Computed values

crystal, symmetry, case, experimental value, method, remark, result
Ge2S3 (100), P21/c, -, -, r²SCAN, -, ionization potential (IP) 6.14 eV
Ca15Ge8SiO32, P1, -, -, r²SCAN, -, B_0 88 GPa
beta-Li3N, P63/mmc, -, Li3N (P6/mmm): volume = 11.36 Å³/atom (diffraction), r²SCAN, -, mean atomic volume 8.4 Å3/atom
YZr2, P6/mmm, (10-12) surface, -, r²SCAN, -, WF 3.25 eV
SnNi3Sb (11-20), P-6m2, -, -, RPBE, -, ΔE_H (RPBE) -0.41 eV
Bi7Cs3O9Te3, P-3, -, -, r²SCAN, -, net magnetization 0.00 Bohr magnetons per atom
Ba3SnP8F48 (110), Cm, -, -, r2SCAN+rVV10, -, surface energy per unit area 0.18 J m-2
Sn3Ac, Pm-3m, -, -, r²SCAN, -, formation energy from the elements -0.49 eV atom⁻¹
Si9C9F, P-3m1, -, -, G0W0 from r2SCAN, -, computed fundamental band gap from G₀W₀ 2.71 eV
Sc3Zr2Sn3, P63/mcm, (0001) surface, -, r²SCAN, "on (0001), C next to Zr, H to Sc and Zr", dissociative chemisorption energy of CH4 with fragments on neighbouring sites at the r²SCAN level -0.67 eV
Al2Ru2Ge, I4/mmm, -, -, r²SCAN, -, net magnetization 0.00 Bohr magnetons per atom
SnSr2Se3, C2/c, hydrogen at an interstitial site (H_i), -, "the study of a defect (r2SCAN, against HSE06's band edges)", -, "defect formation energy (DFE) with E_F at the center of the band gap, under defect-favoring growth conditions 1.42 eV"